Calculated properties

Q: What does BEEF-vdW give for FeCoGa (I4mm)?
A: The heat of formation is -0.12 eV per atom.

Q: What does GGA-PBEsol give for Sb2Te3 (I41md)?
A: The atomic volume is 33.6 Å³ per atom.
Experiment gives Sb2Te3 (R-3m) a volume of 31.97 Å³/atom (302 K, diffraction).

Q: What does GGA-PBEsol give for ordered In0.5Al0.5P0.25Sb0.75 (P4mm)?
A: The heat of formation is 0.04 eV per atom.

Q: What does GGA-PBEsol give for CaCd2P2 (P-3m1) (remark: without LO-TO splitting)?
A: The maximum zone-center phonon frequency (no LO-TO splitting) is 254 cm⁻¹.

Q: What does TM give for W3Pt (Pm-3n)?
A: The mean density of states in a window of roughly ±0.2 eV centred on EF is 0.892 states/eV per atom.

Task: estimate the vdW-DF-C09 result for MoNi3Co2 (P-6m2).
Answer: calculated band gap 0.00 eV

Q: What does GGA-PBEsol give for PdNi6 (R-3m)?
A: The heat of formation is 0.06 eV per atom.

Q: What does rVV10 give for C6H16O4P2 (P-1)?
A: The heat of formation is -0.40 eV per atom.

Q: What does r2SCAN+D3(BJ) give for ordered TaMoS3.5Te0.5 (P3m1) (+1% [1-100] uniaxial strain)?
A: The atomic volume is 19.6 Å³ per atom.

Task: estimate the non-SCC DFTB (tight binding) result for α-quartz SiO2 (P3221).
Answer: atomic volume 12.3 Å³ per atom
Experiment gives SiO2 (P3221) a volume of 12.58 Å³/atom (diffraction).

Task: estimate the revTPSS result for Ir2Ni3 (I4/mmm).
Answer: atomic volume 11.9 Å³ per atom

Task: estimate the WC result for SnBi4S7 (Cm) (-3% [100] uniaxial strain).
Answer: harmonic mean of the directional hole effective masses 0.373 m_0

Task: estimate the HSE06+D3 result for C2H4O2SSe (Pc) (-1% uniaxial strain along [010]).
Answer: distance from O to its farthest first-shell neighbor 1.432 Å

Task: estimate the LDA result for Co4InNi (P-6m2).
Answer: mean density of states in a window of roughly ±0.2 eV centred on EF 0.958 states/eV per atom, spin polarization near EF -58.62 %, GH 80.71 GPa, VRH-averaged elastic modulus E 212.8 GPa, single-crystal elastic constant C11 292.8 GPa and single-crystal elastic constant C12 160.2 GPa

Q: What does PET-OMat-S (machine-learned potential) give for LiNbS2 (P-6m2)?
A: The atomic volume is 16.4 Å³ per atom.
In the lab, LiNbS2 (P63/mmc) shows a volume of 15.49 Å³/atom (diffraction).

Q: What does LDA give for VTaNbN3 (P3m1)?
A: The mean density of states in a window of roughly ±0.2 eV centred on EF is 0.591 states/eV per atom.